Calculated properties

W2Nb in Fd-3m by PBEsol -> isotropic Poisson ratio (VRH) 0.363, longitudinal wave speed c_L in a polycrystal 4.955 km s⁻¹, transverse wave speed c_T in a polycrystalline solid 2.300 km s⁻¹, elastic Debye temperature θ_D 299.2 K
USbBi in P4/nmm, (001)-plane biaxial strain: +1.2% by PBEsol -> out-of-plane strain ε_⊥ for the (001) orientation -0.661 %
Co4Pd3Ni3 in P3m1, -1% uniaxial strain along [11-20] by EAM (force field) -> atomic volume 12 Å³ per atom
plutonium (Pu) in Fddd by PBEsol -> lowest q = 0 optical phonon frequency ν_opt (minus sign if imaginary) 143.0 cm⁻¹
TaCo in R-3m by HSE06 -> DOS within ~0.2 eV of E_F 0.585 states/eV per atom, spin polarization near E_F -5.78 %, highest spin magnetic moment among all atomic sites 2.211 μ_B
1T-platinum(IV) sulfide by rev-vdW-DF2 -> theoretical smallest valence-to-conduction band gap at the same k-point 0.662 eV
CBr4N2S3 in Pna21, P = 1 GPa by r2SCAN+D4 -> theoretical band-gap energy 1.5 eV
Al2Fe3Si in P-3m1 by PBEsol -> elastic stiffness constant C13 107.9 GPa, elastic stiffness constant C33 421.4 GPa, elastic stiffness constant C44 116.7 GPa, highest spin magnetic moment among all atomic sites 0.369 μ_B, isotropic Poisson ratio (VRH) 0.248, longitudinal wave speed c_L in a polycrystal 7.851 km s⁻¹
Pt2TiS3Se3 in P3m1 by r2SCAN+rVV10 -> theoretical smallest valence-to-conduction band gap at the same k-point 0.454 eV
AuKSe2O8 in P-1 by HSE06 (remark: doubtful: it includes the strain energy of another functional's geometry) -> enthalpy of formation -0.7 eV per atom
C6H8N2O4 in P21/c by r2SCAN+D4 -> atomic volume 10 Å³ per atom [expt.: volume = 10.45 Å³/atom (180 K, diffraction)]
In3S4 in C2/m by vdW-DF2 (remark: doubtful: it includes the strain energy of another functional's geometry) -> enthalpy of formation -0.6 eV per atom
Cd2Cu4MnMg in P4/mmm by AM05 -> DOS within ~0.4 eV of E_F 0.375 states/eV per atom, highest spin magnetic moment among all atomic sites 3.683 μ_B
ScLa5Sb6 in C2/m by PET-MAD-S 1.6 (machine-learned potential) -> enthalpy of formation -1.4 eV per atom
UIr3B2 in P6/mmm by HSE06 -> magnetic moment 0.3 μB per atom
InBa2SbP in P21/m, P = 0.5 GPa by r2SCAN -> a-axis length 8.177 angstrom, b lattice parameter 4.592 angstrom, unit-cell edge length c 10.17 angstrom, mass density 5.032 g cm⁻³, average nearest-neighbor distance 2.853 angstrom, minimum first-shell distance around P 2.508 angstrom
Ga2La in P6/mmm, same cell size and shape as CaGa2 by WC -> DOS within ~0.2 eV of E_F 0.717 states/eV per atom, ⟨v_F⟩ 4.059 10⁵ m/s
SnGe in C2/m, (010)-plane biaxial strain: -2.4% by GFN1-xTB (tight binding) -> atomic volume 19 Å³ per atom
KTe in Pbam, on the lattice of RbTe by HSE06 -> theoretical band-gap energy 1.5 eV
WSSe in Pm by PET-OMat-S (machine-learned potential) (remark: doubtful: it includes the strain energy of another functional's geometry) -> enthalpy of formation -0.7 eV per atom
Pt2SnS3Se3 in Cm by r2SCAN-L -> CBM effective mass 0.31 m₀
SnNbS4 in P2/m by HSE06+D3(BJ) -> DOS within ~0.2 eV of E_F 0.299 states/eV per atom
AlMg2NaSeS3 in Cm, (010)-plane biaxial strain: -1% by HSE06 -> maximum first-shell bond length around selenium 2.810 angstrom, out-of-plane strain ε_⊥ for the (010) orientation 1.111 %
AlCo2Nb2 in Immm by SevenNet-0 (machine-learned potential) (remark: without LO-TO splitting) -> highest-frequency Γ mode without LO–TO splitting 352 cm⁻¹
Hg2Pb3Te5 in R-3m by PBEsol -> enthalpy of formation -0.2 eV per atom
GaMnCo2 in P4/mmm, relaxed from P4/mmm polymorph 1 by SCAN -> magnetic moment 1.3 μB per atom [expt.: GaMnCo2 (phase not stated): saturation moment per atom = 1 μB (low temperature compared to Tc, SQUID magnetometry)]
LaCsS2 in R-3m, (11-20)-plane biaxial strain: +1.6% by PBEsol -> theoretical band-gap energy 2.3 eV
LaFeC2 in Cc, on the lattice of CeFeC2 by TASK -> DOS within ~0.2 eV of E_F 0.484 states/eV per atom, spin polarization near E_F -49.02 %, highest spin magnetic moment among all atomic sites 1.785 μ_B
silicon dioxide (SiO2) in P6322, uniaxial strain ∥ [0001]: -1.6% by HSE06 -> theoretical smallest valence-to-conduction band gap at the same k-point 7.326 eV, E_strain 3.160 meV/atom, uniaxial stress σ (positive in tension) -3.668 GPa [expt.: unstrained SiO2 (P42/mnm): optical gap = 8.75 eV (single crystal, 290 K, optical absorption threshold)]
GeBi2Te4 in R-3m by SCAN+rVV10 -> theoretical smallest valence-to-conduction band gap at the same k-point 0.640 eV [expt.: band gap = 0.2 eV (0 K)]
HfPbSe3 in Amm2 by SCAN -> m_h* (harmonic average over directions) 0.496 m₀, median energy of optical transitions 3.337 eV
lanthanum yttrium oxide (LaYO3) in P-6m2 by MACE-MPA-0+D3(BJ) (machine-learned potential) -> atomic volume 21 Å³ per atom